Simulation summary

NaLi2Cl3 [P42/mnm] (compare: mixture) was studied in DFT-PBE, where its volume per atom (PBE) equals 24.74 Å3/atom and its PBE formation energy equals -1.839 eV atom⁻¹.

Within DFT-PBE, Sn3Ge2O10 [P21/c] (compare: mixture) is found to have a volume per atom (PBE) of 11.23 Å3/atom and a PBE formation energy of -1.546 eV atom⁻¹.

Within DFT-PBE, SnP [P63/mmc] (compare: mixture) is found to have a volume per atom (PBE) of 29.61 Å3/atom and a PBE formation energy of 0.040 eV atom⁻¹.

Within DFT-PBE, ZrCuZn [Imma] (compare: structure) is found to have a volume per atom (PBE) of 16.15 Å3/atom, a PBE formation energy of -0.207 eV atom⁻¹ and a largest local magnetic moment in PBE of 0.59 Bohr magnetons.

As measured, Mg(OH)2 (P-3m1) has a formation enthalpy of -924.3 kJ/mol (at 298 K). As measured, Mg(OH)2 (P-3m1) has a volume of 8.15 Å³/atom (diffraction). Mg(OH)2 [Fdd2] (compare: structure) was studied in DFT-PBE, where its volume per atom (PBE) equals 7.68 Å3/atom and its PBE formation energy equals -1.677 eV atom⁻¹.

Within DFT-PBE, BeB2C2 [Pmmn] (compare: elements) is found to have a volume per atom (PBE) of 7.83 Å3/atom and a PBE formation energy of -0.097 eV atom⁻¹.

Within DFT-PBE, Co4ZnAl3 [Im-3m] (compare: mixture) is found to have a volume per atom (PBE) of 11.65 Å3/atom and a PBE formation energy of -0.443 eV atom⁻¹.

Ba2Pt3O8 [C2/m] (compare: mixture) was studied in DFT-PBE, where its volume per atom (PBE) equals 15.73 Å3/atom and its PBE formation energy equals -1.289 eV atom⁻¹.